{"compound": "tetragonal N2 Ti1 V1", "space_group": "P4/mmm, No. 123", "method": "r²SCAN", "volume per atom [Å3/atom]": 9}
{"compound": "monoclinic Hf5 N5 Sc1", "space_group": "C2/m, No. 12", "method": "r²SCAN", "volume per atom [Å3/atom]": 13}
{"compound": "Sr2PdSn6", "space_group": "Cmce", "method": "PBEsol", "volume per atom [Å3/atom]": 28}
{"compound": "cubic Cu3 Se4 V1", "space_group": "P-43m, No. 215", "method": "HSE06", "volume per atom [Å3/atom]": 23}
{"compound": "trigonal Fe1 K1 O4 Si1", "space_group": "P31c, No. 159", "method": "HSE06", "volume per atom [Å3/atom]": 16}
{"compound": "CrB-type NdPt", "observed": "volume = 23.51 Å³/atom (diffraction)", "method": "r²SCAN", "volume per atom [Å3/atom]": 24}
{"compound": "orthorhombic Fe2 Hf3 Si3", "space_group": "Cmcm, No. 63", "method": "r²SCAN+rVV10", "volume per atom [Å3/atom]": 15}
{"compound": "orthorhombic Ge1 O32 Sn16 Ti7", "space_group": "I222, No. 23", "method": "r²SCANh", "volume per atom [Å3/atom]": 15}
{"compound": "monoclinic Cs1 Cu1 F6 Mn1", "space_group": "C2/c, No. 15", "method": "r²SCAN", "volume per atom [Å3/atom]": 16}
{"compound": "tetragonal Al2 Fe5 Ga1", "space_group": "I4/mmm, No. 139", "method": "r²SCAN", "volume per atom [Å3/atom]": 13}
{"compound": "triclinic Al8 As1 Cu16 In7 S16 Se16", "space_group": "P1, No. 1", "method": "r²SCANh", "volume per atom [Å3/atom]": 21}
{"compound": "Ho2Sn2O7 pyrochlore", "method": "r²SCAN", "volume per atom [Å3/atom]": 13}
{"compound": "orthorhombic Hf1 O5 Sc2", "space_group": "Pnma, No. 62", "method": "HSE06", "volume per atom [Å3/atom]": 12}
{"compound": "La3Au3Bi4", "space_group": "I-43d", "method": "HSEsol", "volume per atom [Å3/atom]": 27}
{"compound": "CuNb2O6", "space_group": "Pbcn", "observed": "volume = 11.26 Å³/atom (diffraction)", "method": "r²SCAN+U", "volume per atom [Å3/atom]": 11}
{"compound": "tetragonal Ag1 Cu1 Si1 Te4 Zn1", "space_group": "I-4, No. 82", "method": "r²SCAN", "volume per atom [Å3/atom]": 28}
{"compound": "monoclinic Ag8 In1 Zn2", "space_group": "C2/m, No. 12", "method": "r²SCAN", "volume per atom [Å3/atom]": 17}
{"compound": "monoclinic Cd4 Mg8 S16 Sn1 Zn3", "space_group": "Cm, No. 8", "system": "without spin polarization", "method": "r²SCANh", "volume per atom [Å3/atom]": 23}
{"compound": "hexagonal Ni12 Pt2 Si7", "space_group": "P-6, No. 174", "method": "r²SCAN", "volume per atom [Å3/atom]": 11}
{"compound": "monoclinic As3 Ge1 In1 Zn1", "space_group": "Cm, No. 8", "method": "r²SCAN+rVV10", "volume per atom [Å3/atom]": 24}
{"compound": "triclinic Ga16 Ge8 O1 S7", "space_group": "P1, No. 1", "system": "without spin polarization", "method": "r²SCANh", "volume per atom [Å3/atom]": 22}
{"compound": "Laves phase Ti2Ni3Si", "method": "PBEsol", "volume per atom [Å3/atom]": 12}
{"compound": "triclinic Ag8 Cd15 Ga8 S32 Sn1", "space_group": "P1, No. 1", "method": "r²SCANh", "volume per atom [Å3/atom]": 24}
{"compound": "rhombohedral Pd23 Rh1 Sb12 Te12", "space_group": "R3, No. 146", "method": "r²SCAN", "volume per atom [Å3/atom]": 21}
{"compound": "double perovskite Ba2YBiO6", "space_group": "Fm-3m", "observed": "volume = 15.73 Å³/atom (diffraction)", "method": "r²SCAN+rVV10", "volume per atom [Å3/atom]": 16}
{"compound": "monoclinic Cd(C4H3O2N2)Cl·H2O", "space_group": "P2_1/c, No. 14", "observed": "volume = 11.52 Å³/atom (293 K, diffraction)", "method": "r²SCAN+rVV10", "volume per atom [Å3/atom]": 11}
{"compound": "orthorhombic Fe2 In1 Y6", "space_group": "Immm, No. 71", "method": "r²SCAN+rVV10", "volume per atom [Å3/atom]": 26}
{"compound": "monoclinic Ga1 O3 Si1", "space_group": "C2/c, No. 15", "method": "r²SCAN", "volume per atom [Å3/atom]": 11}
{"compound": "triclinic Al1 Ca16 Mo15 O48", "space_group": "P-1, No. 2", "method": "r²SCAN+U", "volume per atom [Å3/atom]": 12}
{"compound": "rhombohedral F2 La2 O1 Se1", "space_group": "R-3m, No. 166", "method": "r²SCAN", "volume per atom [Å3/atom]": 19}
{"compound": "trigonal Cu2 Ru1 Y3", "space_group": "P-3m1, No. 164", "method": "r²SCAN", "volume per atom [Å3/atom]": 20}
{"compound": "hexagonal Bi3 Th5", "space_group": "P6_3/mcm, No. 193", "method": "r²SCAN+rVV10", "volume per atom [Å3/atom]": 32}